crystal	space group	system	functional	remark	result	observed
GeO<sub>2</sub>	Pnma, orthorhombic	-	GGA-PBEsol	doubtful: two programs disagree under PBEsol	average lattice thermal conductivity at 300 K 11.93 W/m·K; κ<sub>l</sub>,avg (300 K, no isotope scattering) 12.12 W/m·K	GeO2 (P42/mnm): thermal conductivity = 52.9 W/(m K) (film, 1100 nm, along c, 300 K, time-domain thermoreflectance)
K<sub>2</sub>Na<sub>2</sub>OSe	P4mm, tetragonal	(100) plane strained biaxially by +1.6%	vdW-DF-cx	-	strain-induced change in total energy 1.984 meV per atom; average in-plane normal stress (+ tensile, − compressive) 0.905 GPa	-
Ca<sub>2</sub>Ir<sub>2</sub>Ag	Immm, orthorhombic	-	r²SCAN	-	mean atomic volume 21.3 Å^3/atom	-
GaGeSbSe<sub>4</sub>	R3m, rhombohedral	using the ScGeSbSe<sub>4</sub> cell parameters	rVV10	-	density of electronic states g(E) within roughly 0.2 eV on either side of the Fermi level 0.178 states/eV per atom	-
In5Ga2Sb5As2	R3m	at 3 GPa	HISS+SOC	doubtful: the gap is so narrow that the bands may be crossed or inverted	calculated minimum direct band gap 0.080 eV	-
SrMgCu<sub>2</sub>Ge<sub>2</sub>	P-3m1, trigonal	using the SrMgZn<sub>2</sub>Ge<sub>2</sub> cell parameters	r²SCAN	-	density of electronic states g(E) within roughly 0.2 eV on either side of the Fermi level 0.471 states/eV per atom; direction-averaged Drude plasma frequency 4.630 eV; ω<sub>p</sub> (basal plane) 4.942 eV; ħω_p,c 3.931 eV; (ρλ)_avg over directions 14.85 10⁻¹⁶ Ω m²; basal-plane resistivity scaling figure of merit (ρ<sub>0λ</sub>) 13.43 10⁻¹⁶ Ω m²	-
FeB	Cmcm, orthorhombic	-	vdW-DF2	-	lowest zone-center optical phonon frequency (negative if imaginary) 204.0 cm⁻¹	-
Kr	P63/mmc	at 3 GPa	vdW-DF3-opt1	-	lowest zone-center optical phonon frequency (negative if imaginary) 48.38 cm⁻¹	-
Ta<sub>2</sub>W<sub>3</sub>Ru<sub>2</sub>	R-3m, rhombohedral	-	BEEF-vdW	-	density of electronic states g(E) within roughly 0.2 eV on either side of the Fermi level 0.896 states/eV per atom	-
Y<sub>6</sub>BiO<sub>12</sub>	R-3, rhombohedral	(11-20) plane strained biaxially by -1.5%	MACE-MPA-0 (machine-learned potential)	-	mean atomic volume 14.2 Å^3/atom	-
Al<sub>2</sub>ZrTi	P4mm, tetragonal	-	GGA-PBEsol	-	lowest zone-center optical phonon frequency (negative if imaginary) 123.1 cm⁻¹	-
ReAlSi	I4mm, tetragonal	-	r²SCAN	without LO-TO splitting	top zone-centre optical mode 482 cm⁻¹	-
BaMgOS	P6<sub>3</sub>mc, hexagonal	-	HSE	-	lowest zone-center optical phonon frequency (negative if imaginary) 50.12 cm⁻¹	-
LaH<sub>2</sub>I	P-3m1, trigonal	-	r²SCAN+D3(BJ)	-	calculated minimum direct band gap 2.996 eV	-
Mn2Ru4Al3In3	I4/mmm	-	LDA+SOC	-	magnetic moment per atom 0.53 μ_B/atom	-
In<sub>4</sub>N<sub>3</sub>As	Pm, monoclinic	-	r²SCAN	-	density of electronic states g(E) within roughly 0.2 eV on either side of the Fermi level 0.085 states/eV per atom	-
CrB2	R-3m	-	HSE	-	mean atomic volume 7.6 Å^3/atom	CrB2 (P6/mmm): volume = 7.82 Å³/atom (diffraction)
Be<sub>3</sub>Cd<sub>3</sub>SeTe<sub>5</sub>	P3m1, trigonal	-	PET-MAD-S 1.6 (machine-learned potential)	without LO-TO splitting	top zone-centre optical mode 493 cm⁻¹	-
TiTeHI	R3m, rhombohedral	-	HSE06+D3	-	calculated band gap 1.53 eV	-
half-Heusler VCoGe	-	-	DFT-LDA	-	formation energy from the elements -0.50 eV/atom	-
Ag<sub>3</sub>As<sub>11</sub>	Cm, monoclinic	-	GGA-PBEsol	doubtful: the gap is so narrow that the bands may be inverted	hole effective mass m<sub>h</sub>* harmonically averaged over directions 0.444 m₀	-
TaCr2Mn	F-43m	-1.2% biaxial strain in the (111) plane	GGA-PBEsol	without LO-TO splitting	top zone-centre optical mode 288 cm⁻¹	-
TiSiC<sub>2</sub>	P-4m2, tetragonal	uniaxial ε_[110] = -1.5%, ε<sub>⊥</sub> = 0	TASK	-	calculated band gap 1.22 eV	-
SrNiSi	P4/nmm, tetragonal	-	rev-vdW-DF2	-	density of electronic states g(E) within roughly 0.2 eV on either side of the Fermi level 0.598 states/eV per atom	-
MgSiP<sub>2</sub>O<sub>8</sub>	C2/m, monoclinic	-	HSE06+BSE	-	ground-state direct-exciton binding energy 0.936 eV; E<sub>X</sub> (lowest bright state) 6.179 eV; n(589 nm) with excitonic effects 1.696	-
YFe<sub>2</sub>P<sub>2</sub>	I4/mmm, tetragonal	-	HSE	-	lowest zone-center optical phonon frequency (negative if imaginary) 175.6 cm⁻¹	-
WMnAl	I4mm, tetragonal	-	MACE-MPA-0 (machine-learned potential)	-	Hill shear modulus 71.72 GPa; VRH-averaged elastic modulus E 191.0 GPa; C<sub>11</sub> 291.2 GPa; C<sub>12</sub> 162.5 GPa; C<sub>13</sub> 162.4 GPa; C<sub>33</sub> 194.6 GPa	-
ZnSc<sub>2</sub>GeO<sub>6</sub>	P-3m1, trigonal	-	rVV10	without LO-TO splitting	top zone-centre optical mode 674 cm⁻¹	-
V<sub>3</sub>Ru<sub>2</sub>Ir	C2/m, monoclinic	-	r²SCAN	-	mean atomic volume 13.5 Å^3/atom	-
SrCu<sub>3</sub>S<sub>3</sub>O	Pm, monoclinic	-	MACE-MPA-0 (machine-learned potential)	-	mean atomic volume 19.8 Å^3/atom	-
Sn<sub>2</sub>GeSi<sub>9</sub>	P3m1, trigonal	-	HSE12	doubtful	calculated minimum direct band gap 0.373 eV	-
Sr<sub>4</sub>CdPbP<sub>2</sub>As<sub>2</sub>	Pm, monoclinic	-	DFT-LDA	-	formation energy from the elements -0.88 eV/atom	-